Task: estimate the r2SCAN result for Ca2FeCuO4 (Cmmm, no. 65).
Answer: density 4.563 g/cm^3, average distance from each atom to its closest neighbor 2.048 angstrom, cell parameter a 6.359 angstrom, b lattice parameter 7.817 angstrom, unit-cell parameter c 3.859 angstrom and average distance from the Fe site to its 4 nearest neighbors 1.896 angstrom

Q: What does PBEsol give for Ni6N (P-31m, no. 162)?
A: The density is 8.786 g/cm^3, the average distance from each atom to its closest neighbor is 1.832 angstrom, the cell parameter a is 4.371 angstrom, the unit-cell parameter c is 4.183 angstrom and the average Ni-site bond length (first coordination sphere) is 1.832 angstrom.

Task: estimate the r2SCAN result for Sc4Po3Te (Pm-3m, no. 221).
Answer: density 7.093 g/cm^3, average distance from each atom to its closest neighbor 3.013 angstrom, cell parameter a 6.025 angstrom and average distance from the Sc site to its 6 nearest neighbors 3.013 angstrom

Q: What does r2SCAN give for BaSrRh2O6 (P3m1, no. 156)?
A: The density is 6.244 g/cm^3, the average distance from each atom to its closest neighbor is 2.138 angstrom, the cell parameter a is 5.671 angstrom, the unit-cell parameter c is 5.030 angstrom and the average distance from the Rh site to its 6 nearest neighbors is 2.004 angstrom.

Q: What does rVV10 give for Sb3S4 (R-3m, no. 166)?
A: The density is 4.591 g/cm^3, the average distance from each atom to its closest neighbor is 2.761 angstrom, the cell parameter a is 4.128 angstrom, the unit-cell parameter c is 36.28 angstrom and the average Sb-site bond length (first coordination sphere) is 2.771 angstrom.

Q: What does r2SCAN give for Mn2Pd5Co (P3m1)?
A: The density is 9.959 g/cm^3, the average distance from each atom to its closest neighbor is 2.632 angstrom, the cell parameter a is 2.794 angstrom, the unit-cell parameter c is 17.29 angstrom and the average distance from the Pd site to its 12 nearest neighbors is 2.774 angstrom.

Task: estimate the PBEsol result for WFeNi6 (P4/mmm).
Answer: density 11.05 g/cm^3, average distance from each atom to its closest neighbor 2.493 angstrom, cell parameter a 3.551 angstrom, unit-cell parameter c 7.056 angstrom and average distance from the W site to its 12 nearest neighbors 2.515 angstrom

Q: What does r2SCAN give for CoReSe4 (Cmmm, no. 65)?
A: The density is 7.911 g/cm^3, the average distance from each atom to its closest neighbor is 2.399 angstrom, the cell parameter a is 7.871 angstrom, the b lattice parameter is 7.984 angstrom, the unit-cell parameter c is 3.748 angstrom and the average distance from the Se site to its 3 nearest neighbors is 2.426 angstrom.

Q: What does r2SCAN give for Si2Ge3 (R3m, no. 160)?
A: The density is 4.214 g/cm^3, the average distance from each atom to its closest neighbor is 2.397 angstrom, the cell parameter a is 3.939 angstrom, the unit-cell parameter c is 48.22 angstrom and the average distance from the Si site to its 4 nearest neighbors is 2.400 angstrom.

When ZrPt3 (Pm-3m) is measured, a = 3.99 Å (diffraction).
Q: What does PBEsol give for L12 ZrPt3?
A: The density is 17.59 g/cm^3, the average distance from each atom to its closest neighbor is 2.826 angstrom, the cell parameter a is 3.997 angstrom and the average distance from the Pt site to its 12 nearest neighbors is 2.826 angstrom.

Experimentally, BaAg2SnSe4 (orthorhombic, I222) has a density of 5.88 g/cm³ (X-ray density).
Q: What does r2SCAN give for BaAg2SnSe4 (P2, no. 3)?
A: The density is 5.949 g/cm^3, the average distance from each atom to its closest neighbor is 2.664 angstrom, the cell parameter a is 7.305 angstrom, the b lattice parameter is 8.191 angstrom, the unit-cell parameter c is 7.350 angstrom and the cell angle beta (conventional cell) is 91.22 °.

Task: estimate the PBEsol result for ScGaH4F2 (I4/mmm).
Answer: density 2.450 g/cm^3, average distance from each atom to its closest neighbor 1.774 angstrom, cell parameter a 5.148 angstrom, unit-cell parameter c 8.015 angstrom and average distance from the Sc site to its 6 nearest neighbors 1.962 angstrom